Calculated properties

PET-OMat-S (machine-learned potential) run on Mo4SiC2P (P-6m2) finished: cell volume per atom = 13 A^3/atom
vdW-DF run on 1T-titanium(IV) selenide, -1.5% uniaxial deformation along [1-100] finished: cell volume per atom = 24 A^3/atom; vs measured: unstrained TiSe2 (P-3m1): volume 21.60 Å³/atom (diffraction)
DFT-r2SCAN run on Pd2GaS3 (Cm, monoclinic) finished: cell volume per atom = 19 A^3/atom
N12 run on Hg4SSeTe2 (I-4, tetragonal), (100) in-plane biaxial strain of +0.8% finished: cell volume per atom = 31 A^3/atom
PET-OMat-S (machine-learned potential) run on CdSn2Se2Te (I4/mmm) finished: cell volume per atom = 28 A^3/atom
PET-MAD-S 1.6 (machine-learned potential) run on Ba2MgP2 (Cmc21, orthorhombic) finished: cell volume per atom = 31 A^3/atom
mBEEF run on TaWS5 (C2/c), at 1.5 GPa finished: cell volume per atom = 21 A^3/atom
HSE06+D3 run on C7H3ClN2O2 (P-1, triclinic), (001) in-plane biaxial strain of +2.25% finished: cell volume per atom = 13 A^3/atom; vs measured: unstrained C7H3ClN2O2 (P-1): volume 12.91 Å³/atom (294 K, diffraction)
DFT-PBEsol run on Sb4As2SeS2 (P1), P1 order finished: cell volume per atom = 26 A^3/atom
r²SCAN+D3(BJ) run on C20H16Br4InS8Se8 (P-1, triclinic) finished: cell volume per atom = 16 A^3/atom
DFT-PBEsol run on Ga8P7Sb (I-42m, tetragonal) finished: cell volume per atom = 21 A^3/atom
optB88-vdW run on V2Pt3 (I4/mmm, tetragonal) finished: cell volume per atom = 15 A^3/atom
SevenNet-0+D3(BJ) (machine-learned potential) run on HCl (hydrogen chloride) (Pnma, orthorhombic), external pressure of 1.5 GPa finished: cell volume per atom = 16 A^3/atom; vs measured: HCl (Cmc21) at ambient pressure: volume 19.77 Å³/atom (diffraction)
DFT-PBEsol run on Ni3In2Bi (P63/mmc, hexagonal) finished: cell volume per atom = 18 A^3/atom
DFT (LDA) run on C8H6Se2 (P21/c, monoclinic), external pressure of 4 GPa finished: cell volume per atom = 9 A^3/atom
AM05 run on MnSn2 (manganese distannide) (I4/mcm, tetragonal), parallel spin configuration finished: cell volume per atom = 19 A^3/atom; vs measured: MnSn2 (I4/mcm): volume 19.94 Å³/atom (157 K, diffraction)